Computed values

[PBE] Fe2HfO4 (space group Fd-3m): lattice parameter a = 8.771 angstrom, D_calc = 6.972 g/cm3, avg. NN distance r_NN = 2.027 angstrom, mean Hf–neighbor distance (4 nearest neighbors) = 1.978 angstrom
[r2SCAN+D3(BJ)] SeTa2 (space group P4/nmm), Ti_Ta (8-fold site), 1 in 16: lattice parameter a = 3.362 angstrom, cell parameter along the c axis = 9.892 angstrom, ⟨d⟩ from the doped site to its 8 NNs = 2.765 angstrom, relative change in volume per atom = -0.483 %
[rVV10] ordered W0.25Mo0.75Se0.5Te1.5 (space group Imm2), P_Se, 1 in 4: lattice parameter a = 3.546 angstrom, length of lattice vector b = 27.88 angstrom, cell parameter along the c axis = 6.119 angstrom, ⟨d⟩ from the doped site to its 3 NNs = 2.434 angstrom, relative change in volume per atom = -0.705 %
[PBE+D3(BJ)] Sb2SeTe2 (space group R3m): lattice parameter a = 4.193 angstrom, cell parameter along the c axis = 29.09 angstrom, D_calc = 6.495 g/cm3, avg. NN distance r_NN = 2.954 angstrom, mean spacing of neighbouring layers = 9.698 angstrom
[PBEsol] CuPt-ordered InGaAs2 (space group R3m), Pb substituting for In, 1 in 7: lattice parameter a = 4.167 angstrom, cell parameter along the c axis = 20.66 angstrom, ⟨d⟩ from the doped site to its 4 NNs = 2.710 angstrom, relative change in volume per atom = 1.584 %
[PBE] Cl6Cs2Ta (space group Fm-3m): lattice parameter a = 10.62 angstrom, D_calc = 3.658 g/cm3, avg. NN distance r_NN = 2.721 angstrom, min. internuclear distance = 2.424 angstrom; vs lab value: a = 10.329 Å (cubic K2PtCl6-type, 300 K, powder XRD)
[PBE] ordered Ge0.5Si2.5N4 (space group I-4): lattice parameter a = 6.539 angstrom, cell parameter along the c axis = 6.587 angstrom
[PBEsol] zinc-blende TeZn: lattice parameter a = 6.069 angstrom; vs lab value: a = 6.09 Å (zincblende, 300 K)
[PBEsol] Al4CuRu (space group I422), Co_Ru, 1 in 4: lattice parameter a = 5.924 angstrom, cell parameter along the c axis = 5.048 angstrom, ⟨d⟩ from the doped site to its 10 NNs = 2.482 angstrom, relative change in volume per atom = -1.921 %
[PBEsol] MoN (space group P63/mmc), Mn substituting for Mo (site 1 of 2), 6.25% Mn: lattice parameter a = 2.827 angstrom, cell parameter along the c axis = 11.28 angstrom, ⟨d⟩ from the doped site to its 6 NNs = 2.143 angstrom, relative change in volume per atom = -0.735 %
[PBEsol] ordered Cd0.5Zn0.5S0.75Te0.25 (space group P3m1): lattice parameter a = 4.036 angstrom, cell parameter along the c axis = 13.56 angstrom, D_calc = 5.029 g/cm3, avg. NN distance r_NN = 2.438 angstrom, min. internuclear distance = 2.319 angstrom
[PBE] Hf2Se6V, sheet: lattice parameter a = 3.650 angstrom, length of lattice vector b = 18.97 angstrom, avg. NN distance r_NN = 2.607 angstrom, distance between the outermost atomic planes = 3.232 angstrom, mean Hf–neighbor distance (6 nearest neighbors) = 2.671 angstrom
[PBEsol] Cd3SSe2 (space group P3m1), Br_Se (site 1 of 4), 25% Br: lattice parameter a = 4.257 angstrom, cell parameter along the c axis = 21.53 angstrom, ⟨d⟩ from the doped site to its 4 NNs = 2.874 angstrom, relative change in volume per atom = 4.066 %
[PBE] MgO3Zn2 (space group Imm2), Al_Zn, 1 in 10: lattice parameter a = 3.278 angstrom, length of lattice vector b = 9.798 angstrom, cell parameter along the c axis = 4.591 angstrom, ⟨d⟩ from the doped site to its 4 NNs = 1.812 angstrom, relative change in volume per atom = -0.138 %
[PBEsol] pyrite-type NiS2 (space group Pa-3): lattice parameter a = 5.522 angstrom, D_calc = 4.846 g/cm3, avg. NN distance r_NN = 2.172 angstrom; vs lab value: a = 5.688 Å (powder), density 4.45 g/cm³ (vaesite, calculated from X-ray cell)
[PBE] baddeleyite-type O2Ti (space group P21/c), Nb_Ti, 12.5% Nb: lattice parameter a = 4.877 angstrom, length of lattice vector b = 4.937 angstrom, cell parameter along the c axis = 5.107 angstrom, ⟨d⟩ from the doped site to its 7 NNs = 2.051 angstrom, relative change in volume per atom = 1.113 %